Computed values

Task: estimate the HSE result for MgV2O6 (C2).
Answer: computed band-gap energy 4.73 eV

Task: estimate the r²SCAN result for PbRh3CsS2 (No. 166).
Answer: computed band-gap energy 0.00 eV

Q: What does derived from spin-polarised G₀W₀@HSE06 give for FeSbO4 (I41md) (start: HSE06)?
A: The band gap increase from HSE06 to G0W0 is 0.70 eV.

Q: What does r²SCAN give for Ta2Li3S4Cl (No. 166)?
A: The crystal density is 5.77 g cm⁻³ and the crystal binding energy relative to isolated atoms is 4.91 eV per atom.

Task: estimate the r²SCAN result for ZrLuCN (No. 123).
Answer: net magnetic moment μ 0.00 Bohr magnetons per atom

Task: estimate the r²SCAN result for CuLaBaO4 (No. 107).
Answer: net magnetic moment μ 0.00 Bohr magnetons per atom

Q: What does r2SCAN+U give for VF2 (No. 141)?
A: The crystal density is 3.67 g cm⁻³ and the ΔE vs. competing phases is 73 meV atom⁻¹.
Experimentally, VF2 (P42/mnm) has a density of 3.96 g/cm³ (293 K).

Q: What does r²SCAN give for OsNb2B2 (No. 128)?
A: The B p partial density of states at the Fermi level is 0.038 per eV per atom of any kind.

Q: What does an optimally tuned hybrid (PBE-based) give for antifluorite K2O?
A: The computed direct–fundamental bandgap difference (optimally tuned hybrid functional) is 0.51 eV, the tuned short-range exact-exchange admixture is 26.4 % and the quadratic spread of the Wannier function used to tune the functional is 1.44 Å².

Task: estimate the r2SCAN+rVV10 result for InCuS2 (No. 33).
Answer: net magnetic moment μ 0.00 Bohr magnetons per atom

Q: What does r2SCAN+rVV10 give for CdBa2 (No. 123)?
A: The net magnetic moment μ is 0.00 Bohr magnetons per atom.

Q: What does the learned potential PET-MAD, at its own relaxed structure and not DFT's give for Al3BeRh3 (No. 148)?
A: The mean atomic volume of the MLFF-optimized structure is 12.75 Å³ per atom, the ML-potential energy of formation for structures optimised with the same potential is -0.922 eV per atom and the ML-potential decomposition energy (negative if stable, all structures relaxed with the same potential) is 110 meV atom⁻¹.

Task: estimate the r²SCAN result for Ru4Pr8I3 (No. 166).
Answer: crystal density 6.41 g cm⁻³, ΔE vs. competing phases 87 meV atom⁻¹ and density of states at the Fermi energy 0.50 per eV per atom

Q: What does GGA-PBEsol give for CoZr3 (No. 62)?
A: The crystal density is 7.14 g cm⁻³ and the density of states at the Fermi energy is 1.39 per eV per atom.
Measurements on CoZr3 (PuBr3 (BRe3) type, Cmcm) find a density of 7.07 g/cm³.

Task: estimate the r²SCAN result for Eu2HF3 (No. 129) (remark: the magnetic order is undecided).
Answer: maximum on-site magnetic moment 6.74 μB, saturation magnetization 1.70 T, unsigned degree of spin polarisation at EF 100 % and FM stabilisation energy against the most favourable competing order 0.0 meV per magnetic atom

Q: What does r²SCAN give for IrMgB (No. 180)?
A: The V/N is 12.6 Å³ per atom.

Q: What does r²SCAN give for half-Heusler LiMgBi (F-43m)?
A: The crystal density is 5.15 g cm⁻³, the ΔE vs. competing phases is 181 meV atom⁻¹ and the crystal binding energy relative to isolated atoms is 2.22 eV per atom.

Task: estimate the HSE result for Au2SiS4 (P2/c).
Answer: computed minimum vertical gap between the valence and conduction bands 1.59 eV

Q: What does r²SCAN give for Ni2Be9B (R3m)?
A: The incompressibility is 163 GPa.

Q: What does r2SCAN+rVV10 give for Cr3PtN (Pm-3m) (no spin)?
A: The formation energy from the elements is -0.22 eV per atom.

Task: estimate the r²SCAN result for WOsGe (Pnma).
Answer: crystal density 16.59 g cm⁻³, ΔE vs. competing phases 313 meV atom⁻¹, crystal binding energy relative to isolated atoms 6.38 eV per atom and density of states at the Fermi energy 0.49 per eV per atom

Task: estimate the HSE result for CoCsO2 (No. 122).
Answer: formation energy from the elements -1.37 eV per atom

Task: estimate the r²SCAN result for K3VO8 (No. 121).
Answer: V/N 14.2 Å³ per atom

Task: estimate the GGA-PBE result for V2ZrN2 (No. 113).
Answer: net magnetic moment μ 0.00 Bohr magnetons per atom

Q: What does r²SCAN give for MgSeO4 (No. 62)?
A: The V/N is 12.4 Å³ per atom.

Q: What does r²SCAN give for NaCuS (Fddd)?
A: The V/N is 20.6 Å³ per atom.

Q: What does r²SCAN give for K2Mn3S4 (Ibam)?
A: The V/N is 24.8 Å³ per atom.

Task: estimate the HSE result for Zn2NBr (I-42d).
Answer: computed minimum vertical gap between the valence and conduction bands 2.99 eV
Experimentally, Zn2NBr (Pna21) has a band gap of 3.28 eV.

Q: What does r²SCAN give for CuSO4 (C2/c)?
A: The crystal density is 3.45 g cm⁻³, the ΔE vs. competing phases is 6 meV atom⁻¹ and the crystal binding energy relative to isolated atoms is 4.25 eV per atom.
Measurements on CuSO4 (Pnma) find a cohesive energy of 2385.2 kJ/mol (standard enthalpy of atomisation at 298 K). Measurements on CuSO4 (chalcocyanite, Pnma) find a density of 3.902 g/cm³ (synthetic, from X-ray cell).

Q: What does r2SCAN+rVV10 give for InScTe3 (No. 70)?
A: The V/N is 31.4 Å³ per atom.

Q: What does HSE give for T′-La2CuO4 (I4/mmm)?
A: The computed band-gap energy is 2.23 eV.

Q: What does r²SCAN give for FeCdF5 (No. 71)?
A: The V/N is 14.5 Å³ per atom.